DFT results

When ZnCd4S2Te3 in R3m is calculated with PET-OMat-S (machine-learned potential), the cell volume per atom is 30.7 Å³/atom. We ran LDA on vanadium gold carbide (V2AuC) in R-3m and found that its cell volume per atom is 12.0 Å³/atom. When In3GaAl2P4As2 in Cm is calculated with SevenNet-l3i5+D3(BJ) (machine-learned potential), the cell volume per atom is 23.6 Å³/atom. We ran PET-MAD-S 1.6 (machine-learned potential) on YRh2GaBC in Fmm2 and found that its cell volume per atom is 14.5 Å³/atom. When In4S4TeSe in C2/m is calculated with HISS+SOC, the cell volume per atom is 25.5 Å³/atom. As measured, MoNi3 (Pmmn) has a volume of 11.90 Å³/atom (diffraction). We ran PBEsol on MoNi3 in Pmmm and found that its cell volume per atom is 11.5 Å³/atom. When gold rhodium oxide (AuRhO2) in P6_3/mmc is calculated with r2SCAN, the cell volume per atom is 12.7 Å³/atom. We ran PET-MAD-S 1.6 (machine-learned potential) on tantalum phosphide (TaP2) in P6/mmm (remark: doubtful: it relaxed to a cell whose proportions differ from the given one's by over 8%) and found that its cell volume per atom is 14.8 Å³/atom. When the Nb-Zn-Ag compound NbZn2Ag in P4/mmm is calculated with HSE06, the cell volume per atom is 16.0 Å³/atom. We ran HSE06+D3 on Li2TeI3Br3 in Cm and found that its cell volume per atom is 32.9 Å³/atom. We ran SCAN+rVV10 on ordered RuGe0.5Sn0.5 in P4/mmm and found that its cell volume per atom is 14.8 Å³/atom. We ran MACE-MPA-0 (machine-learned potential) on Ta2CoRu5 in I4/mmm (at 3 GPa) and found that its cell volume per atom is 14.4 Å³/atom. We ran PET-MAD-S 1.6 (machine-learned potential) on ordered GaAs0.6Sb0.4 in Imm2 and found that its cell volume per atom is 25.1 Å³/atom. We ran HSE06 on the Y-Co-Cu compound Y5Co4Cu in P4/mmm and found that its cell volume per atom is 20.8 Å³/atom. When LaGeS in P4/nmm is calculated with HSE06, the cell volume per atom is 24.1 Å³/atom. We ran SevenNet-l3i5 (machine-learned potential) on rubidium niobium selenide (RbNbSe3) in Cmc2_1 (+1% equibiaxial strain in (001)) and found that its cell volume per atom is 30.8 Å³/atom. Experimentally, unstrained Ba3SrNb2O9 (P63/mmc) has a volume of 16.33 Å³/atom (diffraction). We ran PBEsol on Ba3SrNb2O9 in P-3m1 (+1.2% biaxial strain in the (0001) plane) and found that its cell volume per atom is 15.6 Å³/atom. In the lab, Bi2S3 (Pnma) shows a volume of 25.35 Å³/atom (diffraction). We ran rVV10 on bismuth sulfide (Bi2S3) in C2/c and found that its cell volume per atom is 28.5 Å³/atom. When Li2ScTlS2Se2 in P1 (uniaxial strain ε = -2.25% along [010]) is calculated with HSE06, the cell volume per atom is 24.9 Å³/atom. We ran vdW-DF2 on Al4NP2As in Pmm2 and found that its cell volume per atom is 19.6 Å³/atom. We ran r2SCAN on the V-Co compound V5Co in Cmmm and found that its cell volume per atom is 12.6 Å³/atom. When calcium silver germanide (Ca3Ag2Ge) in P4/mmm is calculated with PBEsol, the cell volume per atom is 23.6 Å³/atom. When titanium molybdenum aluminum nitride (Ti2MoAlN2) in Imm2 is calculated with r²SCAN+SOC, the cell volume per atom is 12.0 Å³/atom. As measured, Bi4O7 (P-1) has a volume of 15.47 Å³/atom (diffraction). When bismuth oxide (Bi4O7) in P-1 is calculated with MACE-MPA-0+D3(BJ) (machine-learned potential), the cell volume per atom is 15.6 Å³/atom.